Computed values

CrNi5 in #65 by hybrid DFT (HSE06) (remark: doubtful: the run may have ended in a false, metastable or unconverged electronic or spin state; without LO-TO splitting) → highest zone-center phonon frequency 306 cm⁻¹
Rb2HgO2 in #139, -2% (110) biaxial strain by DFT-PBEsol (remark: without LO-TO splitting) → highest zone-center phonon frequency 630 cm⁻¹
In3P2As in Imm2 by DFT-PBEsol (remark: without LO-TO splitting) → highest zone-center phonon frequency 323 cm⁻¹
AuInSn in #216 by DFT (r2SCAN) (remark: without LO-TO splitting) → highest zone-center phonon frequency 112 cm⁻¹
Tl2SnCd2Te4 in #12, constrained to the Tl2SnZn2Te4 lattice by DFT-PBEsol (remark: without LO-TO splitting) → highest zone-center phonon frequency 158 cm⁻¹
ordered ScZn2Al0.5Ga1.5 in #21, constrained to the Y2Zn4AlGa3 lattice by DFT (r2SCAN) (remark: without LO-TO splitting) → highest zone-center phonon frequency 293 cm⁻¹
orthorhombic PdSi, (100)-plane biaxial strain: -3.6%, cell clamped out of plane by PET-OMat-S (machine-learned potential) (remark: without LO-TO splitting) → highest zone-center phonon frequency 410 cm⁻¹
Ni5Al3 in #65, (010)-plane biaxial strain: +3%, cell clamped out of plane by DFT (r2SCAN) (remark: without LO-TO splitting) → highest zone-center phonon frequency 364 cm⁻¹
Ca2AuIn in P4/mmm by rev-vdW-DF2 (remark: without LO-TO splitting) → highest zone-center phonon frequency 195 cm⁻¹
ScCoIr2B2 in Cccm, +1% biaxial strain in the (010) plane by DFT (r2SCAN) (remark: without LO-TO splitting) → highest zone-center phonon frequency 808 cm⁻¹
MgScCu4 in #216, +2% axial strain in the [111] direction by DFT (r2SCAN) (remark: without LO-TO splitting) → highest zone-center phonon frequency 295 cm⁻¹
MoPtNi2 in Pmm2 by SevenNet-0 (machine-learned potential) (remark: without LO-TO splitting) → highest zone-center phonon frequency 245 cm⁻¹
Sn2CN4 in #41 by DFT (r2SCAN) (remark: without LO-TO splitting) → highest zone-center phonon frequency 2182 cm⁻¹
Heusler MnCo2Si in #225, +3% (110) biaxial strain by DFT (r2SCAN) (remark: without LO-TO splitting) → highest zone-center phonon frequency 340 cm⁻¹
WRh2Al in #123 by PET-MAD-S 1.6 (machine-learned potential) (remark: without LO-TO splitting) → highest zone-center phonon frequency 337 cm⁻¹
Ba2CuZnGa2 in #187 by DFT-PBEsol (remark: without LO-TO splitting) → highest zone-center phonon frequency 189 cm⁻¹
V3S2 in #139, P = 1.5 GPa by r²SCAN+D3(BJ) (remark: without LO-TO splitting) → highest zone-center phonon frequency 418 cm⁻¹
ordered In0.25Ga0.5Al0.25Sb in #111, +1% (001) biaxial strain by DFT (r2SCAN) (remark: without LO-TO splitting) → highest zone-center phonon frequency 304 cm⁻¹
NbAs in #129 by DFT-PBEsol (remark: without LO-TO splitting) → highest zone-center phonon frequency 238 cm⁻¹ [lab value: NbAs (body-centred tetragonal, non-centrosymmetric (C4v), I41md): highest zone-centre phonon 275 cm⁻¹ (single crystal, 300 K, Raman spectroscopy)]
Cd2Be3S2Te3 in #160 by DFT-PBEsol (remark: without LO-TO splitting) → highest zone-center phonon frequency 511 cm⁻¹
Ba3OS2 in P-3m1 by DFT (r2SCAN) (remark: without LO-TO splitting) → highest zone-center phonon frequency 299 cm⁻¹
NiAl3 in #47 by DFT-PBEsol (remark: without LO-TO splitting) → highest zone-center phonon frequency 374 cm⁻¹
InGaAl4N3P3 in Cm, +1.5% uniaxial strain along [100] by DFT-PBEsol (remark: without LO-TO splitting) → highest zone-center phonon frequency 687 cm⁻¹
ordered Hg0.25Cd0.75S in #160, constrained to the HgZn3S4 lattice by DFT (r2SCAN) (remark: without LO-TO splitting) → highest zone-center phonon frequency 389 cm⁻¹